Computed values

Crystal  Space group  System  Method  Remark  Result  lab value
Sb2PClI2  Pmc21, orthorhombic  -  PBE+D3(BJ)  -  density ρ 5.240 g/cm³; average nearest-neighbor distance ⟨d_NN⟩ 2.797 Å; cell length a 4.000 Å; unit-cell parameter b 10.39 Å; unit-cell parameter c 8.595 Å; average distance from the P site to its 3 nearest neighbors 2.607 Å  -
AgSbCl4  C2/m, monoclinic  +1% (100) biaxial strain  PBE+D3(BJ)  doubtful  electron band mass 0.80 m_e  -
SnGe4Pb  P21, monoclinic  -  DFT-PBEsol  -  mean atomic volume 27.3 Å³ per atom  -
1T-MnO2  P-3m1, trigonal  -  PBE+D3(BJ)  -  mean atomic volume 10.9 Å³ per atom  MnO2 (P42/mnm): volume 9.25 Å³/atom (diffraction)